DFT results

With PBE+U, we obtain for CuMnP2O7 in P21 a maximum site-projected spin moment of 4.600 Bohr magnetons. With DFT-LDA, we obtain for α-Co in P6$_3$/mmc, No. 194 a density of states within about 0.2 eV of the Fermi energy of 0.908 states/eV per atom, a mean carrier speed at the Fermi energy of 3.325 10⁵ m/s, a spin polarization near the Fermi level of -52.39 % and a maximum site-projected spin moment of 1.568 Bohr magnetons. Experiment gives it an ordered moment of 1.71 μB (powder, for Co). With WC, we obtain for LuGa3 in Pm-3m (+4.5% uniaxial strain along [111]) a density of states within about 0.2 eV of the Fermi energy of 0.388 states/eV per atom and a mean carrier speed at the Fermi energy of 7.564 10⁵ m/s. With DFT (PBE), we obtain for CoAl in P$\bar{6}$m2, No. 187 a net magnetization of 0.32 μ_B/atom. Calculations on SnGe in Pmma, No. 51 (under an applied pressure of 6 GPa) with MS2 yield a volume per atom of 26.2 A^3/atom. Calculations on WNbS$_4$ in P$\bar{6}$m2, No. 187 (lattice parameters set to WReS$_4$ values) with SCAN yield a density of states within about 0.2 eV of the Fermi energy of 0.395 states/eV per atom. Calculations on BiSbSeTe$_2$ in R3m, No. 160 with HSE06@PBE (remark: doubtful: the gap is so narrow that the bands may be crossed or inverted) yield a calculated E$_g$^dir of 0.017 eV. Calculations on a sheet of PbGa2Te4 with LDA (VWN)+SOC yield a density of states within about 0.2 eV of the Fermi energy of 0.274 states/eV per atom. Calculations on Sb2AlP2As in Cm with PBE+D3(BJ) (remark: doubtful: the gap is so narrow that the bands may be inverted) yield a directional harmonic mean hole mass ⟨1/m$_h$*⟩⁻¹ of 0.396 m_e. Calculations on zinc-blende BP with PBE0@PBE yield a calculated E$_g$^dir of 5.029 eV. As measured, BP (F-43m) has a smallest direct gap of 4.25 eV (film, photo- and electroreflectance). With DFT (PBEsol), we obtain for LiInO2 in I41/amd (+2.4% biaxial strain in the (001) plane) an elastic strain energy of 7.875 meV per atom and an average in-plane stress (tensile positive) of 4.819 GPa. With DFT (PBEsol), we obtain for InVC2 in R3m (+4.5% biaxial strain in the (11-20) plane) a calculated VBM–CBM gap of 0.40 eV.